According to r2SCAN meta-GGA, NdCu3Ni4O12 [R-3] has a bulk modulus K of 212 GPa.
At the evGW0 level, CdCs6Cl8 [Fm-3m] shows a theoretical bandgap energy of 7.29 eV.
According to HSE06 hybrid DFT, Si5C5H2 [P-3m1] has a theoretical bandgap energy of 2.82 eV.
According to r²SCAN+rVV10, the (11-20) surface plane of Tl3AsSe3 (thallium arsenic selenide) [R3m] has an ionisation energy of 5.51 eV.
At the r2SCAN meta-GGA level, the (0001) surface plane of Hf3C2P2 [P-3m1] shows a surface energy σ of 0.90 J/m^2.
According to r2SCAN meta-GGA, monoclinic gadolinium oxide [C2/m] has a bulk modulus K of 146 GPa. In experiments on it, the bulk modulus is 147 GPa (powder, pressure-volume equation of state).
At the r2SCAN meta-GGA level, the (01-12) surface plane of Ag14Cu3Ba2 [R-3m] shows an electron work function of 3.70 eV.
According to r²SCAN+rVV10, RuBaGeO [P4/nmm] has a bulk modulus K of 108 GPa.